DFT results

Mg2AgCd (Fm-3m) | SCAN | DOS near EF (about ±0.2 eV): 0.251 states/eV per atom | mean magnitude of the group velocity on the Fermi surface: 13.39 10⁵ m/s
As2SbTe2S (P-3m1) | DFT (PBE) | DOS near EF (about ±0.2 eV): 0.496 states/eV per atom
B27 iron monoboride, -0.8% biaxial strain in the (001) plane | BLYP | DOS near EF (about ±0.2 eV): 0.807 states/eV per atom | spin polarisation near the Fermi level: -76.04 % | largest local spin magnetic moment μ_spin: 1.171 μ_B [experiment: unstrained FeB (Pnma): ordered moment 1.1 μB (for Fe, 4 K, magnetisation)]
CoAuCu2Sn4 (P2/m) | DFT (PBEsol) | DOS near EF (about ±0.2 eV): 0.492 states/eV per atom
Hg5Te3S2 (I4/mmm) | DFT (PBE) | DOS near EF (about ±0.2 eV): 0.455 states/eV per atom
NbTi2MoN4 (P4/mmm), at 4 GPa | DFT (PBE) | DOS near EF (about ±0.2 eV): 0.525 states/eV per atom
ordered Hf0.4Zr0.6N (C2/m), -2.4% biaxial strain in the (010) plane | optB88-vdW | DOS near EF (about ±0.2 eV): 0.304 states/eV per atom
IrNi3Si2 (P-3m1) | DFT (PBE) | DOS near EF (about ±0.2 eV): 0.409 states/eV per atom
CuAl (P-6m2), -0.75% uniaxial strain along [0001] | DFT (PBE) | DOS near EF (about ±0.2 eV): 0.246 states/eV per atom | mean magnitude of the group velocity on the Fermi surface: 8.654 10⁵ m/s | total energy per atom referenced to zero strain: 0.499 meV/atom | uniaxial stress (+ tensile, − compressive): -1.549 GPa
Mo6IrAu (Pm-3), +1% biaxial strain in the (110) plane | r2SCAN meta-GGA | DOS near EF (about ±0.2 eV): 1.030 states/eV per atom
CuInSn2O6 (Amm2) | r2SCAN meta-GGA | DOS near EF (about ±0.2 eV): 0.265 states/eV per atom | spin polarisation near the Fermi level: -84.16 % | largest local spin magnetic moment μ_spin: 0.093 μ_B
YReOs2Si2 (Cmmm), at 4.5 GPa | optB86b-vdW | DOS near EF (about ±0.2 eV): 0.693 states/eV per atom
L12 TiPt3 (Pm-3m) | MS2 | DOS near EF (about ±0.2 eV): 0.326 states/eV per atom | mean magnitude of the group velocity on the Fermi surface: 2.947 10⁵ m/s
WC-type molybdenum monocarbide | BLYP | DOS near EF (about ±0.2 eV): 0.235 states/eV per atom | mean magnitude of the group velocity on the Fermi surface: 5.320 10⁵ m/s
elemental silver | SCC-DFTB (tight binding) | DOS near EF (about ±0.2 eV): 0.337 states/eV per atom | mean magnitude of the group velocity on the Fermi surface: 11.67 10⁵ m/s
ordered Sn0.5Ge0.5Pb3 (P-42m), at 6 GPa | PW91 | DOS near EF (about ±0.2 eV): 0.175 states/eV per atom